Calculated properties

compound & symmetry & case & theory & calculated smallest direct gap [eV] & experiment \\
\hline
Ba$_3$Bi$_2$O$_9$Te & #165 & on the r2SCAN structure & r2SCAN0 & 4.21 & - \\
monoclinic NiP2 & C2/c & - & optB88-vdW & 0.49 & optical gap 0.73 eV (300 K, direct) \\
thorium oxysulfide (ThOS) & #129 & - & r2SCAN0 & 3.01 & band gap 2.22 eV (single crystal, single-crystal optical absorption) \\
O$_{18}$Pb$_2$Se$_5$V$_3$ & #62 & on the r2SCAN+U structure & r2SCAN0 & 5.10 & - \\